{"compound": "orthorhombic tridymite (SiO2)", "space_group": "C222_1, orthorhombic", "method": "MACE-MPA-0 (machine-learned potential)", "volume [Å³/atom]": 15.8, "measured": "volume = 15.08 Å³/atom (diffraction)"}
{"compound": "Ge1 O4 Sn1", "space_group": "Cmmm, orthorhombic", "system": "neutral Vac_Ge, 24-atom host supercell, chemical potentials taken from the elemental phases", "method": "LDA", "formation energy [eV]": 12.41}
{"compound": "ZrMoS3Te", "space_group": "P3m1", "system": "Ta substituting for Zr, 1 in 4", "method": "PBE+D3(BJ)", "lattice constant a [Å]": 3.300, "lattice constant c [Å]": 12.79, "mean distance from the doped site to its 3 nearest neighbours [Å]": 2.441, "change in volume per atom [%]": -1.487}
{"compound": "HfTaSi", "space_group": "Pnma", "system": "(010) surface, 5.4 Å film", "method": "PBEsol", "surface energy [J/m2]": 2.84}
{"compound": "Cr1 Mo3 N4", "space_group": "P-6m2, hexagonal", "system": "C_N (next to 6 Mo), 1/16 substitution", "method": "PBE", "remark": "doubtful", "lattice constant a [Å]": 2.824, "lattice constant c [Å]": 11.15, "mean distance from the doped site to its 6 nearest neighbours [Å]": 2.162, "change in volume per atom [%]": 0.233}
{"compound": "SiSn", "space_group": "P3m1", "system": "neutral Sn interstitial, 36-atom cell, Si-rich", "method": "LDA", "remark": "doubtful: it includes the strain energy of another functional's geometry", "formation energy [eV]": 1.52}
{"compound": "Lu2Zr2O7 pyrochlore", "method": "PBE", "remark": "doubtful: it includes the strain energy of another functional's geometry", "formation energy [eV/atom]": -3.44}
{"compound": "Se3 Te1 Ti1 Zr1", "space_group": "Pm, monoclinic", "system": "Al_Ti, 1/4 substitution", "method": "rev-vdW-DF2", "density of states within about 0.4 eV of the Fermi level [states/eV per atom]": 0.302}
{"compound": "t-Te", "system": "(10-11) surface plane, slab thickness = 19.2 Å", "method": "PBEsol", "calculated band gap [eV]": 0.00, "measured": "bulk Te (P3121): band gap = 0.33 eV (0 K)"}
{"compound": "cubic ScN", "system": "(001) surface plane, slab thickness = 4.5 Å", "method": "PW91", "ionization potential [eV]": 3.13}
{"compound": "NiSi2", "space_group": "Fm-3m", "method": "r2SCAN", "lattice constant a [Å]": 5.388, "measured": "a = 5.395 Å (fluorite)"}
{"compound": "I6 Pb1 Sn1", "space_group": "R3, rhombohedral", "method": "PET-OMAD-S+D3(BJ) (machine-learned potential)", "formation energy [eV/atom]": -0.79}
{"compound": "C6 Si5 Zr1", "space_group": "R3, rhombohedral", "system": "N_C (site 4 of 4), with 16.7% nitrogen", "method": "LDA", "calculated widest gap near the Fermi level [eV]": 1.041, "calculated gap between filled and empty levels [eV]": 0.000}
{"compound": "C1 Ge4 Si3", "space_group": "Pm, monoclinic", "method": "PBE", "lattice constant a [Å]": 6.573, "lattice constant b [Å]": 3.767, "lattice constant c [Å]": 6.597, "β of the conventional cell [°]": 109.2}
{"compound": "Pb4 Se1 Te3", "space_group": "Pmmm, orthorhombic", "method": "WC", "remark": "doubtful: it includes the strain energy of another functional's geometry", "formation energy [eV/atom]": -0.39}
{"compound": "Al1 N2 Sc1", "space_group": "R-3m, rhombohedral", "system": "(11-20) surface plane, slab thickness = 6.1 Å", "method": "PBEsol", "ionization potential [eV]": 3.85}